DFT results

As measured, LaCuSi (P63/mmc) has a volume of 21.41 Å³/atom (diffraction). At the DFT (r2SCAN) level, LaCuSi (#109) shows a volume of 21.4 Å³/atom.

At the r²SCAN+U level, Tl2Ba5Mn5(SO4)12 (#3) shows a volume of 14.4 Å³/atom.

At the DFT (r2SCAN) level, LaMgPd2Al (#129) shows a volume of 20.8 Å³/atom.

According to DFT (r2SCAN), Ni9Si2As (P4/mmm) has a volume of 10.7 Å³/atom.